First-principles data

Crystal; Space group; System; Theory; Magnetic moment [μB/atom]; measured
RuNi2Pt2Pd; I-4m2; -; DFT-HSE06; 0.71; -
Ti3VO8; Immm; (010) surface plane, 9.7 Å film; DFT-HSE06; 0.08; -
L10 FeNi; P4/mmm; -; DFT (LDA); 1.48; Fe0.5Ni0.5 (alloy, Fm-3m): saturation moment per atom 1.69 μB (experimental value quoted from Swartzendruber et al.)
OsAlO4; P2_1/c; -; WC; 0.11; -